DFT results

Formula & Space group & System & Functional & Calculated band gap [eV] & experiment \\
\hline
MnU$_4$N$_8$ & P$\bar{1}$, triclinic & - & hybrid DFT (HSE06) & 0.0 & - \\
Ca$_4$Bi$_2$Se & Fd$\bar{3}$m, cubic & - & hybrid DFT (HSE06) & 0.7 & - \\
CsK7Si8 & Pa-3 & - & DD-r²SCANH with spin-orbit coupling & 2.8 & - \\
CaAl$_2$C$_2$ & P$\bar{3}$m1, trigonal & - & HSEsol & 1.6 & - \\
CuMg$_4$Zn$_{12}$Be$_2$AlTe$_{20}$ & P1, triclinic & - & hybrid DFT (HSE06) & 2.4 & - \\
Na2O & Pnma & - & hybrid DFT (HSE06) & 3.5 & - \\
TiMoTe$_4$ & C2/m, monoclinic & - & r²SCAN+D4 & 0.0 & - \\
Cu$_3$ZnInSnO$_6$ & C2, monoclinic & - & hybrid DFT (HSE06) & 1.8 & - \\
EuHfS3 & Pnma & - & hybrid DFT (HSE06) & 1.2 & - \\
Tl$_4$Ag$_3$AuTi$_2$Te$_8$ & P222, orthorhombic & - & r²SCAN+rVV10 & 0.3 & - \\
AgAu$_2$TaTe$_4$ & P4/n, tetragonal & - & HSE06 with spin-orbit coupling & 1.0 & - \\
KGaO2 & Pbca & - & DFT (r2SCAN) & 3.9 & - \\
Ba3Ga3PaGe2O14 & P321 & - & hybrid DFT (HSE06) & 5.2 & - \\
Cu$_{16}$B$_{16}$OSe$_{31}$ & P2, monoclinic & - & r²SCANh & 2.3 & - \\
AgBiP$_2$S$_6$ & P2$_1$, monoclinic & - & r²SCAN+rVV10 & 1.7 & AgBiP2S6 (P-1): band gap = 1.7 eV (powder, 295 K, diffuse reflectance) \\
MgSiSb2 & I-42d & - & hybrid DFT (HSE06) & 1.4 & - \\
Sn(NO$_3$)$_4$ & P2$_1$/c, monoclinic & - & hybrid DFT (HSE06) & 5.9 & - \\
ZnSn$_2$O$_5$ & Cmcm, orthorhombic & start: r²SCAN & GW (G0W0 from r²SCAN) & 3.3 & - \\
AlB31N32 & P-43m & - & hybrid DFT (HSE06) & 5.7 & - \\
Na2Si7As6 & C2/m & - & hybrid DFT (HSE06) & 1.3 & - \\
Cs$_5$Ti$_4$O$_6$F$_9$ & P6$_3$/mmc, hexagonal & spin polarisation off & hybrid DFT (HSE06) & 4.5 & - \\
SiC (silicon carbide) & Pbca, orthorhombic & - & hybrid DFT (HSE06) & 3.3 & SiC (6H, P63mc): band gap = 3.0 eV (indirect) \\
Ba24N8BrF23 & P1 & - & r²SCANh & 2.1 & - \\
Rb$_4$CdW$_2$O$_6$F$_6$ & R$\bar{3}$m, rhombohedral & - & hybrid DFT (HSE06) & 4.8 & - \\
YMgAlGeO6 & C2 & - & hybrid DFT (HSE06) & 5.4 & - \\
NaZnInS3 & R3m & - & hybrid DFT (HSE06) & 3.1 & - \\
Bi$_2$(SeO$_3$)$_2$(SeO$_4$) & C2/c, monoclinic & - & hybrid DFT (HSE06) & 5.0 & - \\
trirutile zinc tantalate & - & - & DD-r²SCANH with spin-orbit coupling & 5.1 & ZnTa2O6 (Pbcn): band gap = 4.36 eV \\
ordered Sr$_{0.5}$Ca$_{2.5}$GeSe$_2$S$_2$ & Cm, monoclinic & - & G0W0 with spin-orbit coupling & 2.1 & - \\
Na4CaPbIn2SeS7 & Pm & - & DFT (r2SCAN) & 0.1 & - \\
(NH₄)₆Tl₃Mg₈RuF₂₇ & P1 & - & hybrid DFT (HSE06) & 4.2 & - \\
Na$_2$ZnTiO$_4$ & Pc, monoclinic & - & hybrid DFT (HSE06) & 5.2 & - \\